First-principles data

Formula; Space group; System; Method; Remark; Calculated band gap [eV]; experimental value
Ga2AlB3N6; Amm2, #38; -; PBE0@PBE; -; 4.81; -
Sn3S5Se; -; free-standing 2D crystal; HSE06@PBE; -; 1.90; -
wurtzite AlN; P63mc; +1% uniaxial strain along [11-20]; B3PW91; -; 5.98; unstrained AlN (adamantine, P63mc): band gap 6.2 eV (300 K)
Sr3HfTi2O9; P4/mmm, #123; +1% biaxial strain in the (100) plane; HSE06; -; 3.13; -
LiC; Immm, #71; -2.25% biaxial strain in the (100) plane, other dimensions held; GW (G₀W₀@PBEsol); -; 5.35; -
Ge2Si; C2/m; at 8 GPa; GFN1-xTB (tight binding); doubtful: the gap is so narrow that the bands may be crossed or inverted; 0.08; -
BaZrS3; P3m1; -; GW (G₀W₀@LDA); -; 2.23; BaZrS3 (distorted perovskite, Pnma): band gap 1.85 eV (ceramic, optical measurement)
ScZrVMn; Pmmm, #47; +2.25% shear strain between [100] and [010]; PBEsol; not the ground state; 0.00; -